Computed values

Calculations on tetragonal zircon BiVO4 in I41/amd (+2.4% equibiaxial strain in (001)) with MACE-MPA-0 (machine-learned potential) yield a total energy per atom referenced to zero strain of 7.734 meV atom⁻¹ and an average in-plane normal stress (+ tensile, − compressive) of 3.211 GPa.
Calculations on Au1 Mn1 in Pm-3m (at the lattice parameters of MnZn) with DFT-PBE yield an avg. NN distance r_NN of 2.620 Å and a ⟨d_NN⟩ (Au site, 8-fold coordination) of 2.620 Å.
Calculations on B1 Ge1 Mn2 in Pmn21 with DFT-r2SCAN yield a magnetic moment of 1.1 μB per atom.
With EAM (force field), we obtain for L12 PdNi3 in Pm-3m a compression modulus of 157 GPa.
With PBE+D3(BJ), we obtain for Br2 I1 Rb1 Sr1 in P4/mmm a frequency of the lowest Γ-point optical mode (negative values denote imaginary frequencies) of -36.64 cm-1.
With DFT-PBE, we obtain for B2 AuMg in Pm-3m an a of 3.303 Å, a mass density of 10.20 g/cm3 and an avg. NN distance r_NN of 2.860 Å. When AuMg (Pm-3m) is measured, a = 3.259 Å (CsCl type).
Calculations on BiSb3S6 in R3m with PBE+D3 yield a compression modulus of 33 GPa.
With DFT (LDA), we obtain for ordered LaAl0.5Ga0.5S3 in P4/mmm (remark: doubtful: it includes the strain energy of another functional's geometry) a ΔE_f of -1.4 eV per atom.
With LDA (VWN), we obtain for C4 Ta3 V1 in Cmmm an average DOS within approximately ±0.4 eV of the Fermi level of 0.386 states/eV per atom.
With DFT-PBE, we obtain for ordered Ga0.5Al1.5BAs3 in Cm (-0.5% equibiaxial strain in (001)) a longest Al bond length in the first coordination shell of 2.535 Å and a lattice strain perpendicular to the (001) planes of 0.305 %.
Calculations on Zr2CN in Pnma with DFT-r2SCAN yield an average DOS within approximately ±0.4 eV of the Fermi level of 0.301 states/eV per atom and an energy relative to the Pm ordering of 3.938 meV atom⁻¹.
Calculations on O3 Sr1 Zr1 in Imma with revPBE yield a computed bandgap of 3.6 eV.
With revTPSS, we obtain for ordered Sn0.5Ge0.5S0.5Te0.5 in R3m a ΔE_f of -0.3 eV per atom.
With MACE-MPA-0 (machine-learned potential), we obtain for TaRu2Co in P4/mmm a compression modulus of 271 GPa.
With SevenNet-l3i5 (machine-learned potential), we obtain for Al3 C4 Hf1 Ta1 in P-6m2 (ε_[1-100] = -0.8%, uniaxial) a total energy per atom referenced to zero strain of 0.609 meV atom⁻¹ and a uniaxial stress (tension positive) of -2.116 GPa.
With DFT (LDA), we obtain for 1T-HfS2 in P-3m1 (+1% biaxial strain in the (0001) plane, other dimensions held) a computed bandgap of 0.7 eV. In experiments on unstrained HfS2 (1T octahedral layered, P-3m1), the band gap is 1.96 eV.
With PET-OMat-S (machine-learned potential), we obtain for Al13 Co2 Pb1 in Amm2 a ΔE_f of 0.1 eV per atom.
With DFT-PBE, we obtain for rock-salt ZrN an average DOS within approximately ±0.2 eV of the Fermi level of 0.326 states/eV per atom and an average Fermi velocity of 10.36 10⁵ m/s.
With DFT-r2SCAN, we obtain for a sheet of InBr a VBM depth below vacuum of 5.4 eV.
Calculations on MgSO4 in I-4 with TPSS (remark: doubtful) yield a hole effective mass m_h* harmonically averaged over directions of 7.694 m0.
With GFN1-xTB (tight binding), we obtain for C3 Si1 in P-4m2 a C33 of 646.9 GPa, a C44 of 278.0 GPa, an isotropic Poisson ratio (VRH) of 0.214, an empirically predicted hardness H_V of 33.48 GPa, a polycrystalline longitudinal sound velocity of 13.71 km s⁻¹ and an aggregate shear-wave velocity V_S of 8.268 km s⁻¹.
With PET-OMat-S (machine-learned potential), we obtain for WAl in P-6m2 (remark: without LO-TO splitting) a highest optical phonon frequency at Γ of 370 cm-1.
Calculations on delta1-MoN with r2SCAN+rVV10 yield an average DOS within approximately ±0.2 eV of the Fermi level of 0.522 states/eV per atom.
With rVV10, we obtain for rock-salt SiC in Fm-3m a mean atomic volume of 8 A^3/atom. In the lab, SiC (R3m) shows a volume of 10.33 Å³/atom (diffraction).